Computed values

When a nanosheet of Sc2Se2Te is calculated with HSE06, the calculated bandgap energy is 1.23 eV.
When iron orthoniobate (Cmmm, orthorhombic) (-1% isotropic strain within the (001) plane) is calculated with PBEsol (remark: not the ground state), the a is 6.463 Å, the lattice constant b is 6.632 Å, the c-axis lattice parameter is 3.048 Å, the calculated density is 5.407 g/cm^3, the average nearest-neighbor distance ⟨d_NN⟩ is 1.974 Å and the minimum first-shell coordination distance d_min of Nb is 1.955 Å.
When osbornite (titanium mononitride) ([110] axis strained uniaxially by +0.75%) is calculated with LDA (remark: without LO-TO splitting), the highest phonon wavenumber at q = 0 (without LO–TO splitting) is 556 cm⁻¹.
When FeB-type NiY (Pnma, orthorhombic) (-1.6% isotropic strain within the (001) plane) is calculated with PBEsol, the average volume per atom is 19.1 Å³/atom. Experiment gives unstrained NiY (Pnma) a volume of 20.34 Å³/atom (diffraction).
When CuTh2 (I4/mcm, tetragonal) (at the lattice parameters of Th2Au) is calculated with PBEsol, the near-Fermi-level density of states (DOS, window half-width ≈ 0.2 eV) is 1.250 states/eV per atom.
We ran LDA on HgMg3O4 (Cm, monoclinic) and found that its ΔE_f is -2.45 eV per atom.
When As3O14PSi2 (P1, triclinic) (+1% isotropic strain within the (001) plane) is calculated with PET-OMAD-S (machine-learned potential), the strain energy per atom is 1.858 meV atom⁻¹ and the mean biaxial stress (tension positive) is 2.815 GPa.
We ran PBE+D4 on Al2As2GaP (Imm2, orthorhombic) (at the lattice parameters of InAl2PAs2) and found that its calculated bandgap energy is 1.02 eV.
When Al3O6V (R3, rhombohedral) is calculated with LDA, the largest local magnetic moment (spin contribution) is 1.639 Bohr magnetons.
When HfRhGe (P-62m) is calculated with PBEsol, the average volume per atom is 16.0 Å³/atom.
We ran PBE on MnCoOS (Cm) and found that its largest local magnetic moment (spin contribution) is 4.065 Bohr magnetons.
We ran GW (G₀W₀@LDA) on HfS2Se2Sn (P3m1, trigonal) (-2.4% isotropic strain within the (0001) plane) and found that its calculated direct band gap is 1.601 eV.
When NbSi6Ta2 (C222, orthorhombic) is calculated with PBEsol, the near-Fermi-level density of states (DOS, window half-width ≈ 0.2 eV) is 0.371 states/eV per atom.
When SnGeO4 (P-3m1) is calculated with HSE06, the calculated bandgap energy is 2.99 eV.
We ran PBE+D3(BJ) on indium(II) sulfide (P6_3/mmc, hexagonal) (at the lattice parameters of InSe) and found that its harmonic mean of the directional hole effective masses is 0.265 mₑ, its G_Hill is 10.47 GPa, its Hill Young's modulus E_H is 24.15 GPa, its elastic stiffness coefficient c11 is 56.29 GPa and its elastic stiffness coefficient c12 is 12.16 GPa.
When MoNbRh6 (P-6m2, hexagonal) is calculated with SevenNet-0 (machine-learned potential), the elastic stiffness coefficient c44 is 49.91 GPa, the ν_H is 0.393, the longitudinal sound speed in the polycrystalline material is 5.300 km/s, the aggregate shear-wave velocity V_S is 2.225 km/s and the θ_D from the mean sound velocity is 305.6 K.
We ran mBJ on AlIn2N8Sc5 (P2, monoclinic) (biaxially strained by -2.25% in the (001) plane, cell otherwise fixed) (remark: doubtful) and found that its electron effective mass m* is 0.57 mₑ.
When MnSiTa (Ima2, orthorhombic) is calculated with PBE, the net magnetic moment μ is 0.00 μB/atom.
We ran LDA on K3O8Ta (I-42m, tetragonal) (-1.5% isotropic strain within the (001) plane) and found that its electron effective mass m* is 1.49 mₑ.
We ran LDA on vacancy-ordered double perovskite cesium hexaiodotellurate ([111] axis strained uniaxially by +1%) and found that its calculated bandgap energy is 0.94 eV. Experiment gives unstrained Cs2TeI6 (Fm-3m) an optical gap of 1.59 eV (UV-vis reflectance).
When 1T-tin(IV) selenide (P-3m1, trigonal) ([0001] axis strained uniaxially by -0.75%) is calculated with MACE-MPA-0+D3(BJ) (machine-learned potential), the average volume per atom is 25.6 Å³/atom. As measured, unstrained SnSe2 (P-3m1) has a volume of 25.64 Å³/atom (diffraction).
When CsCl-type PdLi (Pm-3m) (-1% biaxial strain in the (001) plane) is calculated with PBEsol, the calculated density is 7.339 g/cm^3, the average nearest-neighbor distance ⟨d_NN⟩ is 2.554 Å, the minimum first-shell coordination distance d_min of Li is 2.554 Å, the maximum first-shell bond length around lithium is 2.554 Å and the relative change in the (001) interplanar spacing is 1.551 %.
When Eu3FeO (Pm-3m) (-1% biaxial strain in the (110) plane) is calculated with PBE, the calculated density is 7.366 g/cm^3, the average nearest-neighbor distance ⟨d_NN⟩ is 2.656 Å, the minimum first-shell coordination distance d_min of Eu is 2.445 Å, the maximum first-shell bond length around europium is 2.466 Å and the relative change in the (110) interplanar spacing is 0.714 %.
We ran vdW-DF2 on Al3N8P3 (P-6, hexagonal) (pressure: 15 GPa) and found that its calculated bandgap energy is 0.67 eV.